DFT results

Compound; Symmetry; System; Functional; Volume per atom [Å^3/atom]; expt.
CdAlSbS; R3m, no. 160; -; DFT-PBEsol; 27; -
intermetallic Hf2TiRu3Al6; Imm2, no. 44; -; DFT (LDA); 15; -
Sn4ZnPbS2Te4; Cm, no. 8; -; DFT-r2SCAN; 32; -
cadmium mercury zinc telluride Cd3HgZn2Te6; Cm, no. 8; -; DFT (LDA); 31; -
InGa3NP2As; Pmm2, no. 25; ε_biax = +1.5% in the (001) plane; DFT-r2SCAN; 20; -
hafnium niobium carbide HfNb2C3; P-3m1, no. 164; -; DFT-PBEsol; 13; -
sulfur dioxide; Aea2, no. 41; external pressure of 2 GPa; r2SCAN+D4; 15; SO2 (Aea2) at ambient pressure: volume 18.45 Å³/atom (143 K, diffraction)
ordered Ga0.4Al0.6As0.4Sb0.6; R3m, no. 160; external pressure of 1.5 GPa; r2SCAN-L; 26; -
Sc2TeS; R3m; +1% biaxial strain in the (11-20) plane; DFT-r2SCAN; 21; -
Al4GeO8; C2/m, no. 12; -; DFT-PBEsol; 10; -
Sb2S2Se; R-3m, no. 166; -; rVV10; 26; -
manganese metasilicate; R-3, no. 148; -; MACE-MPA-0 (machine-learned potential); 10; MnSiO3 (P-1): volume 11.60 Å³/atom (diffraction)